DFT results

crystal & symmetry & system & method & remark & highest zone-center phonon [cm⁻¹] & measured \\
\hline
CdHg4S4Se & R3m & - & DFT-PBEsol & without LO-TO splitting & 283 & - \\
CrB-type TaB & - & +4.5% [100]/[010] shear strain & DFT-r2SCAN & without LO-TO splitting & 609 & - \\
PbSn2S2Se & Cmc21 & - & DFT-r2SCAN & without LO-TO splitting & 228 & - \\
K2Na2HgAs2 & R-3m & - & DFT (LDA) & without LO-TO splitting & 261 & - \\
HgZn4Te5 & I-4m2 & +2.4% [100]/[001] shear strain & PET-OMat-S (machine-learned potential) & without LO-TO splitting & 185 & - \\
hexagonal GaN & - & +4.5% [11-20]/[1-100] shear strain & DFT-PBEsol & without LO-TO splitting & 678 & unstrained GaN (P63mc): highest zone-centre phonon 692 cm⁻¹ (300 K, inelastic x-ray scattering) \\
Zr3Pt & Pm-3n & - & SevenNet-0 (machine-learned potential) & without LO-TO splitting & 168 & - \\
Nb2Pd & P4/nmm & at 2 GPa & DFT-HSE06 & without LO-TO splitting & 257 & - \\
Sc9Hf2Zr & Immm & uniaxial strain ∥ [010]: -1.5% & DFT-PBEsol & without LO-TO splitting & 210 & - \\
Sn3Pt2S8Se2 & P3m1 & uniaxial strain ∥ [11-20]: -1% & rVV10 & without LO-TO splitting & 333 & - \\
RuSn2 & I4/mcm & +1% (110) biaxial strain & DFT-PBEsol & without LO-TO splitting & 228 & - \\
Ge3Si & Pmma & - & GFN1-xTB (tight binding) & without LO-TO splitting & 323 & - \\